Simulation summary

YNiSn (Pnma) by r2SCAN → volume 20.2 Å³/atom; vs expt.: volume 20.30 Å³/atom (diffraction)